First-principles data

According to DFT-r2SCAN, HSn₃Zr₅ [P6₃/mcm] has a calculated band gap of 0.00 eV.

At the r2SCAN+U level, Li2FeGaO4 [P2/m] shows a calculated band gap of 2.10 eV.

At the DFT-r2SCAN level, Ni₂U [Fd-3m] shows a V/N of 14.4 Å³ per atom. Experiment gives Ni2U (P63/mmc) a volume of 14.69 Å³/atom (diffraction).

At the r2SCAN+rVV10 level, CoO(OH) [Pmn21] (no spin) shows a density of 5.66 g cm⁻³ and a cohesive energy of the solid of 4.54 eV/atom. In experiments on CoO(OH) (R-3m), the density is 4.72 g/cm³.

According to DFT-r2SCAN, CoHfSn [P-62m] has an E_f of -0.38 eV/atom.

At the r2SCAN+rVV10 level, Cs₂Na₂Te₄Zr [C222] shows a magnetic moment per atom of 0.00 μB per atom.

At the r2SCAN+D4 level, OH2I2 [P21] shows a V/N of 23.5 Å³ per atom.

At the DFT-r2SCAN level, CdSiO₃ (cadmium metasilicate) [R-3] shows a magnetic moment per atom of 0.00 μB per atom.